DFT results

According to DFT-HSE06, zinc replacing cobalt in AlFeCo2 (#225) (substitution level 1/16) (remark: doubtful) has a total spin magnetic moment of the cell of 43 μ_B.
According to DFT-HSE06, Zr substituting for Y (site 1 of 2) in Y3Sc4N7 (R-3m) (1 in 9) has a calculated largest gap near E_F of 0.814 eV and a calculated energy gap between occupied and unoccupied states of 0.000 eV.
According to MS-B86bl, the (10-10) face of GaRu3Ti2 (#164) (3.7 Å thick film) (remark: doubtful) has a density of electronic states g(E) within roughly 0.2 eV on either side of the Fermi level of 1.099 states/eV per atom.
According to DFT-HSE06, a (101)-oriented film of CrW2 (~12 Å thick ({310} of the parent cubic lattice), outermost W replaced by Mo) has an electron work function of 3.40 eV.
At the DFT-r2SCAN level, GaAl4Pt (#123) shows a lattice parameter along the a axis of 4.187 Å, a unit-cell parameter c of 6.035 Å, a D_calc of 5.850 g/cc, a mean nearest-neighbor separation of 2.550 Å and an average distance from Al to its 10 nearest neighbors of 2.820 Å.
According to PET-OMAD-S (machine-learned potential), ScAg5O9 (P1) (far pair) has a pairwise interaction energy ΔE_int (positive = repulsive) of -0.178 eV.
In the lab, undoped VScO4 (I41/amd) shows an optical gap of 3.49 eV (77 K, lowest band of the luminescence excitation spectrum). At the DFT-HSE06 level, iridium replacing scandium in zircon VScO4 (substitution level 1/6) shows a calculated largest gap near E_F of 2.517 eV and a calculated energy gap between occupied and unoccupied states of 2.517 eV.
According to DFT-PBEsol, Co4Ir4Nb3Ti (#44) has a ΔE_f of -0.47 eV atom⁻¹.